First-principles data

According to DFT (LDA), delta′-niobium mononitride has a density of states N(E) averaged over approximately E_F ± 0.2 eV of 0.201 states/eV per atom and a mean Fermi speed of 4.882 10⁵ m/s. According to PET-OMat-S (machine-learned potential), ordered CdSe0.5Te0.5 in P3m1 (biaxially strained by -0.8% in the (0001) plane) has a lowest optical phonon frequency at Γ (imaginary shown as negative) of 30.87 cm⁻¹. At the PET-OMat-S+D3(BJ) (machine-learned potential) level, Al2NP in R3m (+1% biaxial strain in the (0001) plane) shows a lowest optical phonon frequency at Γ (imaginary shown as negative) of 149.7 cm⁻¹. According to PBE+D3(BJ), In2O2ClBr in Pmm2 has a static dielectric constant of 8.0. At the DFT-PBEsol level, ordered Mg0.125Zn0.875O in Cm (uniaxial [100] strain of +3%) shows a volume of 12.0 Å³ per atom. According to DFT-PBE, In4GaAl2P7 in R3m has an a-axis lattice constant of 4.074 angstrom, a cell length c of 70.04 angstrom, a D_calc of 3.958 g/cm3, an average nearest-neighbor distance of 2.457 angstrom, a shortest P–neighbor distance in the first coordination shell of 2.370 angstrom and a longest center-to-vertex distance in the P coordination polyhedron of 2.584 angstrom. At the DFT-PBE level, a free-standing 2D crystal of ScBiSb2Se2Te4 (uniaxial ε = -1.5% along the shortest lattice translation) shows a direction-averaged hole mass m_h (harmonic mean) of 0.413 m_0, a strain energy per atom of 1.361 meV/atom and an in-plane uniaxial stress (+ tensile, − compressive) of -0.928 N/m. At the DFT-PBEsol level, a free-standing 2D crystal of tantalum(IV) sulfide shows a work function Φ of 5.07 eV. According to DFT (r2SCAN), In in Im-3m has a volume of 26.8 Å³ per atom. Measurements on In (I4/mmm) find a volume of 26.02 Å³/atom (diffraction). At the DFT (LDA) level, Ge2SbGaTe5 in P3m1 (biaxially strained by +0.75% in the (0001) plane) shows a volume of 27.4 Å³ per atom. At the DFT-PBEsol level, ScVAlAs in Pm shows a density of states N(E) averaged over approximately E_F ± 0.2 eV of 0.485 states/eV per atom. According to DFT-PBEsol, CaSrO4 in I422 (+3% uniaxial strain along [001]) (remark: without LO-TO splitting) has an ω_max(Γ) of 865 cm⁻¹.